DFT results

## monoclinic Ag2 O7 P2 Pd1 (C2/c, No. 15)
DFT (PBE) results
lattice parameter a: 16.49 angstrom
cell parameter along the b axis: 5.680 angstrom
lattice constant c: 8.622 angstrom
ρ: 4.755 g/cm³
average nearest-neighbor distance: 1.715 angstrom
lattice angle β of the conventional cell: 120.9 °
observed: a = 15.739, b = 5.718, c = 8.187 Å (single crystal, 293 K, single-crystal X-ray diffraction, on the paper's own axes)

## rhombohedral As3 Mg6 P1 (R-3m, No. 166)
DFT (PBEsol) results
lattice parameter a: 8.591 angstrom
lattice constant c: 10.73 angstrom
ρ: 2.916 g/cm³
average nearest-neighbor distance: 2.615 angstrom

## orthorhombic Ge1 Sc2 Se1 Te3 (Imm2, No. 44), uniaxial [001] strain of -1.5%
DFT (PBEsol) results
lattice parameter a: 5.707 angstrom
cell parameter along the b axis: 5.730 angstrom
lattice constant c: 11.28 angstrom
ρ: 5.619 g/cm³
average nearest-neighbor distance: 2.771 angstrom
d_min(Se–first shell): 2.660 angstrom

## Ba2TiRuO6 (P4/mmm), -0.5% biaxial strain in the (001) plane
DFT (PBEsol) results
lattice parameter a: 3.943 angstrom
lattice constant c: 8.016 angstrom
ρ: 6.922 g/cm³
average nearest-neighbor distance: 2.136 angstrom
d_min(Ti–first shell): 1.972 angstrom
d_max from Ti to its first coordination shell: 1.977 angstrom

## tetragonal Fe2 Ni1 Pt1 (P4/mmm, No. 123)
DFT (PBEsol) results
lattice parameter a: 3.632 angstrom
lattice constant c: 3.679 angstrom
ρ: 12.51 g/cm³
average nearest-neighbor distance: 2.568 angstrom

## hexagonal zinc telluride (ZnTe) (P6422, No. 181), (0001) in-plane biaxial strain of +1.5%
DFT (PBEsol) results
lattice parameter a: 4.330 angstrom
lattice constant c: 9.451 angstrom
ρ: 6.265 g/cm³
average nearest-neighbor distance: 2.677 angstrom
d_min(Te–first shell): 2.677 angstrom
d_max from Te to its first coordination shell: 2.677 angstrom
observed: unstrained ZnTe (zincblende, F-43m): density 5.636 g/cm³

## monoclinic Co1 Hf6 Ni3 Si6 (Cm, No. 8)
DFT (PBEsol) results
lattice parameter a: 9.782 angstrom
cell parameter along the b axis: 3.802 angstrom
lattice constant c: 12.76 angstrom
ρ: 10.32 g/cm³
average nearest-neighbor distance: 2.429 angstrom
lattice angle β of the conventional cell: 90.20 °

## TlBiS2 (R-3m), +0.75% biaxial strain in the (0001) plane
DFT (PBE) results
lattice parameter a: 4.187 angstrom
lattice constant c: 22.17 angstrom
ρ: 7.066 g/cm³
average nearest-neighbor distance: 2.963 angstrom
d_min(Tl–first shell): 3.229 angstrom
d_max from Tl to its first coordination shell: 3.229 angstrom
observed: unstrained TlBiS2 (R-3m): a = 4.104, c = 21.872 Å (295 K, diffraction)

## tetragonal F6 Hg1 Pb1 (P4/mmm, No. 123)
PBE+D3(BJ) results
lattice parameter a: 4.360 angstrom
lattice constant c: 9.037 angstrom
ρ: 5.043 g/cm³
average nearest-neighbor distance: 2.139 angstrom

## rhombohedral O2 Pb1 Sr1 (R-3m, No. 166), 4 GPa
DFT (PBE) results
lattice parameter a: 3.645 angstrom
lattice constant c: 17.90 angstrom
ρ: 7.902 g/cm³
average nearest-neighbor distance: 2.555 angstrom
average nearest-neighbor distance at the 6-coordinate Pb site: 2.633 angstrom

## rhombohedral Te2 Y1 Zr1 (R-3m, No. 166), 6 GPa
DFT (PBE) results
lattice parameter a: 4.195 angstrom
lattice constant c: 19.99 angstrom
ρ: 7.119 g/cm³
average nearest-neighbor distance: 2.919 angstrom
average nearest-neighbor distance at the 6-coordinate Te site: 2.940 angstrom

## orthorhombic Ga2 N5 Sc2 Y1 (Imm2, No. 44), uniaxial [001] strain of -0.8%
r2SCAN meta-GGA results
lattice parameter a: 3.157 angstrom
cell parameter along the b axis: 4.602 angstrom
lattice constant c: 15.64 angstrom
ρ: 5.675 g/cm³
average nearest-neighbor distance: 2.172 angstrom
d_min(Y–first shell): 2.286 angstrom

## rhombohedral C4 Ge3 Si7 (R3m, No. 160), (0001) in-plane biaxial strain of -2.25%
DFT (PBE) results
lattice parameter a: 3.231 angstrom
lattice constant c: 63.81 angstrom
ρ: 3.993 g/cm³
average nearest-neighbor distance: 2.006 angstrom
d_min(Ge–first shell): 2.317 angstrom
d_max from Ge to its first coordination shell: 2.427 angstrom

## PtNiCu2 (C2/m), -1.5% biaxial strain in the (010) plane
DFT (PBE) results
lattice parameter a: 8.541 angstrom
cell parameter along the b axis: 2.711 angstrom
lattice constant c: 4.398 angstrom
ρ: 12.67 g/cm³
average nearest-neighbor distance: 2.540 angstrom
d_min(Ni–first shell): 2.549 angstrom

## monoclinic Pt1 Zn1 Zr4 (C2/m, No. 12), uniaxial [100] strain of +1%
DFT (PBEsol) results
lattice parameter a: 11.43 angstrom
cell parameter along the b axis: 3.297 angstrom
lattice constant c: 6.503 angstrom
ρ: 8.828 g/cm³
average nearest-neighbor distance: 2.871 angstrom
d_min(Zr–first shell): 2.860 angstrom

## MnCoNi6 (P4/mmm)
DFT (PBEsol) results
lattice parameter a: 3.487 angstrom
lattice constant c: 7.004 angstrom
ρ: 9.088 g/cm³
average nearest-neighbor distance: 2.448 angstrom
d_min(Co–first shell): 2.443 angstrom
d_max from Co to its first coordination shell: 2.466 angstrom

## orthorhombic Ge3 O8 Si1 (Cmmm, No. 65), (100) in-plane biaxial strain of +1.5%
DFT (PBE) results
lattice parameter a: 6.208 angstrom
cell parameter along the b axis: 6.357 angstrom
lattice constant c: 5.799 angstrom
ρ: 5.427 g/cm³
average nearest-neighbor distance: 1.860 angstrom
d_min(O–first shell): 1.823 angstrom

## orthorhombic Cd1 Pb3 Te4 (Imma, No. 74), (100) in-plane biaxial strain of -2.4%
r2SCAN meta-GGA results
lattice parameter a: 6.510 angstrom
cell parameter along the b axis: 6.336 angstrom
lattice constant c: 24.76 angstrom
ρ: 8.094 g/cm³
average nearest-neighbor distance: 3.032 angstrom
d_min(Pb–first shell): 3.085 angstrom

## BaTiO3 (C2221), +1% uniaxial strain along [001]
DFT (PBE) results
lattice parameter a: 5.846 angstrom
cell parameter along the b axis: 9.988 angstrom
lattice constant c: 14.28 angstrom
ρ: 5.571 g/cm³
average nearest-neighbor distance: 2.084 angstrom
d_min(O–first shell): 1.855 angstrom
observed: unstrained BaTiO3 (phase not stated): density 6.02 g/cm³ (with 0.45 wt% Fe2O3)

## chalcopyrite copper aluminum ditelluride
DFT (PBEsol) results
lattice parameter a: 5.995 angstrom
lattice constant c: 11.94 angstrom
ρ: 5.349 g/cm³
average nearest-neighbor distance: 2.572 angstrom
observed: a = 5.976, c = 11.8 Å (chalcopyrite, 298 K), density 5.47 g/cm³ (chalcopyrite, 298 K)

## rhombohedral Cd2 O6 Sn1 Ti1 (R3, No. 146), (0001) in-plane biaxial strain of -0.8%
r2SCAN meta-GGA results
lattice parameter a: 5.344 angstrom
lattice constant c: 15.09 angstrom
ρ: 6.506 g/cm³
average nearest-neighbor distance: 2.023 angstrom
d_min(O–first shell): 1.914 angstrom
d_max from O to its first coordination shell: 2.397 angstrom

## tetragonal Fe6 Ni1 Pt1 (P4/mmm, No. 123), uniaxial [110] strain of +0.75%
DFT (PBEsol) results
lattice parameter a: 3.935 angstrom
lattice constant c: 6.105 angstrom
ρ: 10.34 g/cm³
average nearest-neighbor distance: 2.468 angstrom
d_min(Ni–first shell): 2.444 angstrom
d_max from Ni to its first coordination shell: 2.444 angstrom

## monoclinic aluminum chloride (AlCl3) (C2/m, No. 12), (001) in-plane biaxial strain of +2%
PBE+D3(BJ) results
lattice parameter a: 6.050 angstrom
cell parameter along the b axis: 10.47 angstrom
lattice constant c: 6.135 angstrom
ρ: 2.405 g/cm³
average nearest-neighbor distance: 2.344 angstrom
d_min(Cl–first shell): 2.343 angstrom
observed: AlCl3 (C2/m): a = 5.914, b = 10.234, c = 6.148 Å (diffraction structure refinement, on the paper's own axes); unstrained AlCl3 (D015, C2/m): density 2.44 g/cm³

## tetragonal B2 Ni5 V3 (P4/mbm, No. 127)
DFT (PBE) results
lattice parameter a: 8.155 angstrom
lattice constant c: 3.167 angstrom

## rhombohedral Ni1 O6 Ti2 Zn1 (R3, No. 146), uniaxial [1-100] strain of -2%
DFT (PBEsol) results
lattice parameter a: 4.971 angstrom
lattice constant c: 13.78 angstrom
ρ: 5.263 g/cm³
average nearest-neighbor distance: 1.895 angstrom
d_min(Zn–first shell): 1.999 angstrom
d_max from Zn to its first coordination shell: 2.230 angstrom

## orthorhombic Nb1 Si4 Ti2 Zr1 (Pmm2, No. 25)
DFT (PBEsol) results
lattice parameter a: 3.641 angstrom
cell parameter along the b axis: 7.585 angstrom
lattice constant c: 4.446 angstrom
ρ: 5.305 g/cm³
average nearest-neighbor distance: 2.613 angstrom
d_min(Nb–first shell): 2.596 angstrom

## rhombohedral Na2 Nb1 O6 Ta1 (R3, No. 146), (0001) in-plane biaxial strain of +0.75%
DFT (PBE) results
lattice parameter a: 5.423 angstrom
lattice constant c: 15.85 angstrom
ρ: 5.132 g/cm³
average nearest-neighbor distance: 2.015 angstrom
d_min(Na–first shell): 2.399 angstrom
d_max from Na to its first coordination shell: 2.537 angstrom

## orthorhombic As2 Ga2 In3 P3 (Imm2, No. 44), (010) in-plane biaxial strain of +1.5%
DFT-LDA results
lattice parameter a: 4.107 angstrom
cell parameter along the b axis: 4.009 angstrom
lattice constant c: 29.22 angstrom
ρ: 5.016 g/cm³
average nearest-neighbor distance: 2.465 angstrom
d_min(As–first shell): 2.446 angstrom

## hexagonal Cu3 S2 Se1 (P-6m2, No. 187), uniaxial [0001] strain of +2.4%
DFT (PBEsol) results
lattice parameter a: 3.780 angstrom
lattice constant c: 16.95 angstrom
ρ: 5.282 g/cm³
average nearest-neighbor distance: 2.248 angstrom
d_min(S–first shell): 2.183 angstrom
d_max from S to its first coordination shell: 2.354 angstrom

## orthorhombic Cs1 In1 O1 S1 (Pmm2, No. 25)
DFT (PBE) results
lattice parameter a: 3.661 angstrom
cell parameter along the b axis: 4.146 angstrom
lattice constant c: 7.341 angstrom
ρ: 4.408 g/cm³
average nearest-neighbor distance: 2.415 angstrom
d_min(Cs–first shell): 2.864 angstrom

## TiPt3SSe7 (Pm), at 1 GPa
r2SCAN+D3(BJ) results
lattice parameter a: 6.242 angstrom
cell parameter along the b axis: 3.648 angstrom
lattice constant c: 10.92 angstrom
ρ: 8.136 g/cm³
average nearest-neighbor distance: 2.464 angstrom
d_min(Se–first shell): 2.484 angstrom

## tetragonal scandium niobate (ScNbO4) (P-4m2, No. 115), 2 GPa
DFT (PBE) results
lattice parameter a: 3.505 angstrom
lattice constant c: 5.227 angstrom
ρ: 5.219 g/cm³
average nearest-neighbor distance: 2.011 angstrom
d_min(O–first shell): 1.973 angstrom
d_max from O to its first coordination shell: 2.049 angstrom